DFT results

Task: estimate the MS2 result for ordered Cr2Mn3Al0.5In0.5 in P4/mmm ((1,1) superlattice) (remark: doubtful: it includes the strain energy of another functional's geometry).
Answer: formation energy 0.04 eV/atom

Task: estimate the DFT-r2SCAN result for RbAlP in C2/m.
Answer: formation energy -0.58 eV/atom

Q: What does PET-MAD-S 1.6 (machine-learned potential) give for eta-AuSn4 in Ccce?
A: The volume is 25.6 Å³/atom.
Experimentally, AuSn4 (Aea2) has a volume of 24.84 Å³/atom (diffraction).

Q: What does rVV10 give for a sheet of MnSeTe (parallel-stacked bilayer, Se on top of Mn)?
A: The net magnetic moment is 0.98 μB/atom.

Q: What does r²SCAN+D3(BJ) give for 1T-hafnium disulfide in P-3m1?
A: The lattice constant a is 3.629 Å, the lattice constant c is 5.878 Å, the density is 6.008 g/cm³, the mean distance to the nearest neighbour is 2.540 Å and the mean distance from Hf to its 6 nearest neighbours is 2.540 Å.
As measured, it has a = 3.629 Å (single crystal, 290 K, single-crystal X-ray diffraction) and a density of 6.03 g/cm³.

Task: estimate the rigid-ion Morse (force field) result for CaMnO2 in Pmmn ((4,4) superlattice) (remark: not the ground state).
Answer: volume 12.3 Å³/atom

Task: estimate the r²SCAN+D3(BJ)-ATM result for Y5C in R-3m.
Answer: density of states within about 0.4 eV of the Fermi level 1.150 states/eV per atom

Q: What does DFT-PBEsol give for M'-gadolinium tantalate?
A: The lattice constant a is 5.155 Å, the lattice constant b is 5.476 Å, the lattice constant c is 5.336 Å, the density is 8.933 g/cm³, the mean distance to the nearest neighbour is 1.986 Å and the β of the conventional cell is 96.99 °.
Experiment gives it a = 5.17 Å (on the paper's own axes).

Task: estimate the DFT-PBEsol result for ordered CsTe0.5Se0.5S2 in P1.
Answer: volume 32.9 Å³/atom

Q: What does DFT-PBEsol give for TiSiO4 (titanium orthosilicate) in I41md?
A: The formation energy is -2.91 eV/atom.

Q: What does DFT (LDA) give for Mn2CoNiSi2 in Pmc21 ((1,1) superlattice)?
A: The net magnetic moment is 0.98 μB/atom.

Q: What does DFT-PBEsol give for CaCe3Se2S2 in Pmm2 (2 + 2 superlattice)?
A: The formation energy is -1.93 eV/atom.

Q: What does SOGGA give for ordered Fe2Rb0.5K0.5Se2 in P4/nmm ((2,2) superlattice) (remark: doubtful: it includes the strain energy of another functional's geometry)?
A: The formation energy is -0.46 eV/atom.

Task: estimate the N12 result for ordered CrRuFeIn0.5Ga0.5 in P-4m2 ((1,1) superlattice).
Answer: density of states within about 0.4 eV of the Fermi level 1.038 states/eV per atom, spin polarisation near the Fermi level 57.81 % and largest spin moment on one atom 1.775 μB

Q: What does DFT-r2SCAN give for MgCdGe2P4 in R3m (1 + 1 superlattice)?
A: The density of states within about 0.4 eV of the Fermi level is 0.176 states/eV per atom.

Q: What does PET-OMat-S (machine-learned potential) give for ScAuCd in P4/mmm?
A: The formation energy is -0.51 eV/atom.

Q: What does BEEF-vdW give for TiNbCo2Cu2 in P-3m1?
A: The volume is 13.2 Å³/atom.

Task: estimate the DFT-r2SCAN result for Cr2Mn3In in P4/mmm.
Answer: density 8.617 g/cm³, mean distance to the nearest neighbour 2.439 Å, lattice constant a 2.843 Å, lattice constant c 9.147 Å and mean distance from In to its 14 nearest neighbours 2.858 Å

Q: What does PET-OMat-S (machine-learned potential) give for Ba3PtAu8 in R-3m?
A: The volume is 23.6 Å³/atom.

Q: What does optB86b-vdW give for Hf3Zr3PtPd in R3 (1 + 1 superlattice)?
A: The density of states within about 0.4 eV of the Fermi level is 1.114 states/eV per atom.

Q: What does DD-RSH-CAM give for ordered Zn0.5Cd0.5S0.5Se0.25Te0.25 in C2 ((1,1) superlattice)?
A: The onset of strong absorption (10 per μm) is 3.505 eV, the reflectance at 589 nm is 20.11 %, the refractive index at 589 nm is 2.626, the extinction coefficient at 589 nm is 0.003, the refractive index at 193 nm is 2.634 and the extinction coefficient at 193 nm is 1.820.

Q: What does MACE-MPA-0 (machine-learned potential) give for TiNi2Si2 in I4/mmm?
A: The elastic constant C44 is 89.66 GPa, the Poisson's ratio (Hill average) is 0.292, the longitudinal speed of sound in a polycrystal is 6.985 km/s, the transverse speed of sound in a polycrystal is 3.788 km/s and the elastic Debye temperature is 533.5 K.

Task: estimate the DFT-HSE06 result for Ti6GeSb in C2/m ((2,2) superlattice).
Answer: density of states within about 0.4 eV of the Fermi level 0.643 states/eV per atom

Q: What does DFT-r2SCAN give for BaMgPb in Pnma?
A: The volume is 33.4 Å³/atom.